r2SCAN+D3(BJ) gives a sheet of HfPtSe3Te [Cm] (1 layer) (remark: doubtful: the gap is so narrow that the bands may be crossed or inverted) a calculated minimum direct band gap of 0.469 eV.

HISS predicts that PtSn$_4$S$_9$Se [Cm] has a calculated minimum direct band gap of 2.419 eV.

HSE06+D3 predicts that a 2D sheet of Sb$_6$Se$_2$Te$_7$ [Cm] (2 ML) has a calculated minimum direct band gap of 0.745 eV.

HSE06 predicts that a (110) slab of AlAuS$_2$ [P2/c] (12.6 Å thick film) has a calculated minimum direct band gap of 1.937 eV.

HSE06 gives a (110) slab of Sn$_2$BaTe$_3$ [Pmc2$_1$] (8.2 Å thick film) a calculated minimum direct band gap of 1.500 eV.

HSE06 gives the (010) surface of InAl4P2As3 [Cm] (4.0 Å film) a calculated minimum direct band gap of 2.867 eV.

sX-LDA predicts that a (001) slab of TlO$_4$Br [Pnma] (11.4 Å thick film) has a calculated minimum direct band gap of 4.807 eV.

LDA gives a (11$\bar{2}$0) slab of Sr$_2$CN$_2$F$_2$ [P$\bar{3}$m1] (10.0 Å thick film) a calculated minimum direct band gap of 2.777 eV.

HSE06+D3 gives In$_8$TeS$_2$Se$_5$ [Pm] a calculated minimum direct band gap of 1.302 eV.

HISS gives SnHgK$_2$Se$_4$ [I$\bar{4}$2m] a calculated minimum direct band gap of 2.807 eV.

HSE06 predicts that a (100) slab of AuRbS$_2$ [Cmcm] (8.5 Å thick film) has a calculated minimum direct band gap of 1.874 eV.

r2SCAN gives TaCs3O4(100) [I-42m, no. 121] (12.2 Å film) a calculated minimum direct band gap of 3.492 eV.

r2SCAN predicts that Cs$_2$PoI$_6$ [Fm$\bar{3}$m] has a calculated minimum direct band gap of 2.132 eV.

HISS predicts that a 2D sheet of AsSeCl [P6$_3$mc] (2 ML) has a calculated minimum direct band gap of 1.523 eV.

HSEsol gives a (100) slab of InAsO$_4$ [I4$_1$/amd] (10.3 Å thick film) a calculated minimum direct band gap of 3.602 eV.

MS1 predicts that the (11-20) surface of CaZrO3 [R3c] (8.4 Å film) has a calculated minimum direct band gap of 4.147 eV.

r2SCAN predicts that a (110) slab of BiAg$_2$SbSe$_4$ [Imma] (5.7 Å thick film) has a calculated minimum direct band gap of 1.362 eV.

r2SCAN+rVV10 predicts that a (010) slab of SnPbSTe [Cm] (4.3 Å thick film) has a calculated minimum direct band gap of 1.645 eV.

HSE06 gives a (001) film of NbGaF6 (about 13 Å thick (on the ordered crystal's own axes)) a calculated minimum direct band gap of 3.802 eV.

When LiO (P63/mmc) is measured, the optical gap is 3.0 eV (powder, 295 K, UV/Vis diffuse reflectance). HSE06 gives LiO [P-6m2] a calculated minimum direct band gap of 4.725 eV.

LDA gives the (100) surface of Cd4HgS3Se2 [Imm2] (8.4 Å film) a calculated minimum direct band gap of 1.388 eV.

HISS gives the (11-20) surface of BaMgBiH [P3m1] (9.6 Å film) a calculated minimum direct band gap of 2.203 eV.

r2SCAN+rVV10 predicts that TaSr$_2$RbO$_5$ [Immm] has a calculated minimum direct band gap of 3.984 eV.

Experiment gives bulk LiTe0.5S1.5 (P21/c) a band gap of 1.95 eV (powder, diffuse reflectance). HSE06 gives a (001) slab of ordered LiTe$_{0.5}$S$_{1.5}$ [P2$_1$/c] (3.8 Å thick film) a calculated minimum direct band gap of 2.869 eV.

sX-LDA predicts that a (001) slab of BiBO$_3$ [P2$_1$/c] (7.9 Å thick film) has a calculated minimum direct band gap of 4.680 eV.

r2SCAN gives a (001) slab of AuO [C2/c] (5.1 Å thick film) a calculated minimum direct band gap of 0.334 eV.

PBEsol gives a (100) slab of SnMgBaAs$_2$ [Cmc2$_1$] (4.5 Å thick film) a calculated minimum direct band gap of 1.350 eV.

HISS gives Hg$_4$CdS$_2$Se$_3$ [Imm2] a calculated minimum direct band gap of 0.660 eV.

HSE06 predicts that a (001) slab of HgRbSbSe$_3$ [P2$_1$/c] (4.2 Å thick film) has a calculated minimum direct band gap of 1.945 eV.

PBEsol gives a (100) slab of ZnHgBeS$_3$ [Imm2] (5.6 Å thick film) a calculated minimum direct band gap of 1.455 eV.

SCAN+rVV10 predicts that Cu$_2$BeBr$_4$ [I$\bar{4}$2m] has a calculated minimum direct band gap of 2.101 eV.

When bulk GeP (C2/m) is measured, the band gap is 0.9 eV. HSE12 gives a sheet of GeP [R3m] (3 layers) a calculated minimum direct band gap of 2.506 eV.